First-principles data

rhombohedral NH₄Be₂BO₃F₂ [R3]
functional: r²SCAN+rVV10
modulus of elasticity in shear: 40.9 GPa
Young's modulus E: 99.6 GPa
Poisson's ratio (μ): 0.22
density ρ: 2.06 g/cm^3
bulk modulus under hydrostatic loading: 33.7 GPa
Ranganathan–Ostoja-Starzewski anisotropy index: 5.7

β-BiB₃O₆
functional: r2SCAN
modulus of elasticity in shear: 51.0 GPa
Young's modulus E: 130 GPa
Poisson's ratio (μ): 0.27
density ρ: 5.40 g/cm^3
bulk modulus under hydrostatic loading: 95.5 GPa
Ranganathan–Ostoja-Starzewski anisotropy index: 0.93
experimental value: BiB3O6 (C2): bulk modulus 38 GPa (high-pressure powder XRD); BiB3O6 (C2): density 4.8969 g/cm³ (single crystal)

tetragonal PdIr₂ScB [P4/mmm]
functional: r2SCAN
modulus of elasticity in shear: 89.5 GPa
Young's modulus E: 237 GPa
Poisson's ratio (μ): 0.32
density ρ: 12.8 g/cm^3
bulk modulus under hydrostatic loading: 223 GPa
Ranganathan–Ostoja-Starzewski anisotropy index: 1.3

triclinic C₃₀H₃₂N₂ [P-1]
functional: r²SCAN+rVV10
modulus of elasticity in shear: 4.2 GPa
Young's modulus E: 11.1 GPa
Poisson's ratio (μ): 0.33
density ρ: 1.23 g/cm^3
bulk modulus under hydrostatic loading: 10.7 GPa
Ranganathan–Ostoja-Starzewski anisotropy index: 6.8

Ti3Fe2Ga3 [P-62m]
functional: r2SCAN
modulus of elasticity in shear: 71.2 GPa
Young's modulus E: 178 GPa
Poisson's ratio (μ): 0.25
density ρ: 6.58 g/cm^3
bulk modulus under hydrostatic loading: 116 GPa
Ranganathan–Ostoja-Starzewski anisotropy index: 0.17

trigonal Ti₁₀Ge₇ [P-31m]
functional: r2SCAN
modulus of elasticity in shear: 88.5 GPa
Young's modulus E: 219 GPa
Poisson's ratio (μ): 0.24
density ρ: 6.05 g/cm^3
bulk modulus under hydrostatic loading: 139 GPa
Ranganathan–Ostoja-Starzewski anisotropy index: 0.29

tetragonal Pt₉V₂Ti [P4/mmm]
functional: r2SCAN
modulus of elasticity in shear: 115 GPa
Young's modulus E: 301 GPa
Poisson's ratio (μ): 0.30
density ρ: 17.7 g/cm^3
bulk modulus under hydrostatic loading: 252 GPa
Ranganathan–Ostoja-Starzewski anisotropy index: 0.31

Ba2Pd8P [Amm2]
functional: r2SCAN
modulus of elasticity in shear: 37.6 GPa
Young's modulus E: 101 GPa
Poisson's ratio (μ): 0.34
density ρ: 8.97 g/cm^3
bulk modulus under hydrostatic loading: 104 GPa
Ranganathan–Ostoja-Starzewski anisotropy index: 0.13